DFT results

DFT (PBEsol) predicts that chalcopyrite MgSiN2 has an average volume per atom of 10.6 A^3/atom. DFT (PBEsol) gives cubic HfIr2Zn [Fm-3m, No. 225] an average volume per atom of 15.2 A^3/atom. ωB97X gives tetragonal Cs2BaSrCl6 [P4/m, No. 83] an average volume per atom of 37.7 A^3/atom. SCAN+rVV10 predicts that monoclinic CsRb2InBr3Cl [Pm, No. 6] has an average volume per atom of 39.6 A^3/atom. PET-OMat-S (machine-learned potential) gives trigonal CdO [P3m1, No. 156] an average volume per atom of 17.1 A^3/atom. In experiments on CdO (Fm-3m), the volume is 12.94 Å³/atom (diffraction). r2SCAN meta-GGA gives LiF2 [P-1] an average volume per atom of 11.2 A^3/atom. r2SCAN+D3(BJ) predicts that hexagonal YRu [P6_3/mmc, No. 194] has an average volume per atom of 22.6 A^3/atom. PET-OMat-S (machine-learned potential) predicts that orthorhombic MnSn2 [Pnnm, No. 58] (remark: not the ground state) has an average volume per atom of 22.7 A^3/atom. When MnSn2 (I4/mcm) is measured, the volume is 20.13 Å³/atom (diffraction). r2SCAN+rVV10 predicts that V-phase Sc2AlSi2 has an average volume per atom of 17.3 A^3/atom. r2SCAN meta-GGA gives tetragonal La2Ru2GeSi [P4mm, No. 99] (at 6 GPa) an average volume per atom of 20.4 A^3/atom. r2SCAN meta-GGA gives orthorhombic Cu3Ge (biaxial ε∥ = -1.5%, (001) plane) an average volume per atom of 12.2 A^3/atom. MACE-MPA-0 (machine-learned potential) predicts that ZnY2O4 [Fd-3m] has an average volume per atom of 14.7 A^3/atom. PET-OMAD-S (machine-learned potential) gives huanzalaite (MgWO4) (biaxial ε∥ = +0.8%, (001) plane) an average volume per atom of 11.1 A^3/atom. In the lab, unstrained MgWO4 (P2/c) shows a volume of 11.00 Å³/atom (diffraction). AM05 gives rock-salt CaO [Fm-3m] an average volume per atom of 13.6 A^3/atom. Experiment gives it a volume of 13.92 Å³/atom (300 K, diffraction). MS-PBEl gives tetragonal LaPt2Al2B [P4/mmm, No. 123] an average volume per atom of 17.5 A^3/atom. rev-vdW-DF2 gives PbBi2S4 [R-3m] an average volume per atom of 26.7 A^3/atom. When PbBi2S4 (Pnma) is measured, the volume is 25.03 Å³/atom (diffraction).